First-principles data

Task: estimate the GGA-PBEsol result for the Ta_Nb defect (site 3 of 3) in a sheet of Nb3ReSe8 (1 in 9).
Answer: a 3.361 Å, lattice constant b 11.64 Å, height difference Δz between the highest and lowest atoms 3.422 Å, average distance from the impurity site to the 6 nearest atoms 2.572 Å and relative variation of the area per atom -0.083 %

Q: What does HSE give for the neutral Zr_i defect in Zr2Ga in P63/mmc, hexagonal (36-atom cell)?
A: The density of electronic states g(E) within roughly 0.4 eV on either side of the Fermi level is 0.640 states/eV per atom.

Q: What does PET-OMat-S (machine-learned potential) give for Fe4CoNi11 in P4/mmm, tetragonal?
A: The formation energy is -0.08 eV atom⁻¹.

Task: estimate the PBEsol+DMFT result for V substituting for Mo in MoNiP in Pnma (1 in 8).
Answer: largest long-lived d-shell local moment in the paramagnetic state 0.743 Bohr magnetons and largest instantaneous d-electron local moment 2.011 Bohr magnetons

Task: estimate the LDA result for the (100) face of BeZn4Se3Te2 in Imm2, orthorhombic (8.1 Å film).
Answer: IP 5.53 eV

Task: estimate the GAM result for Ba5SSe4 in Immm (remark: doubtful: it includes the strain energy of another functional's geometry).
Answer: formation energy -1.78 eV atom⁻¹

Task: estimate the HSE03 result for B2 VRu in Pm-3m.
Answer: density of electronic states g(E) within roughly 0.4 eV on either side of the Fermi level 1.254 states/eV per atom

Q: What does HISS give for the (10-10) surface of Sc3ZnAl3Ge2 in P-62m (11.7 Å film)?
A: The density of electronic states g(E) within roughly 0.2 eV on either side of the Fermi level is 0.228 states/eV per atom.

Experiment gives LaIr2Si2 (I4/mmm) a volume of 17.18 Å³/atom (diffraction).
Q: What does PET-OMAD-S (machine-learned potential) give for LaIr2Si2 in Fmmm, orthorhombic?
A: The V/N is 17.2 Å^3/atom.

Task: estimate the HSE12s result for Zn3Ga5 in R-3m, rhombohedral.
Answer: density of electronic states g(E) within roughly 0.4 eV on either side of the Fermi level 0.314 states/eV per atom

Task: estimate the vdW-DF2 result for Ta substituting for Sr in SrCa2Pt9 in R-3m (1 in 4).
Answer: density of electronic states g(E) within roughly 0.4 eV on either side of the Fermi level 0.587 states/eV per atom

Q: What does r²SCAN give for the (11-20) surface of Rb2LiRhH6 in P-3m1 (8.9 Å film)?
A: The theoretical minimum vertical band gap is 2.823 eV.

Task: estimate the v2-sregTM result for the Ge_In defect (site 1 of 6) in Au5Ag4In6 in Cm, monoclinic (1 in 18).
Answer: density of electronic states g(E) within roughly 0.4 eV on either side of the Fermi level 0.351 states/eV per atom

Task: estimate the GGA-PBEsol result for the Co_Ni defect in NiBiTe in Pmn21, orthorhombic (1 in 8).
Answer: substitutional energy 0.21 eV

Task: estimate the GGA-PBEsol result for LaPdZnGe2 in I-4m2, tetragonal (remark: without LO-TO splitting).
Answer: ω_max(Γ) 239 cm^-1

Q: What does MACE-MPA-0 (machine-learned potential) give for Ni3CuSn3 in Cm?
A: The bulk modulus K is 95 GPa.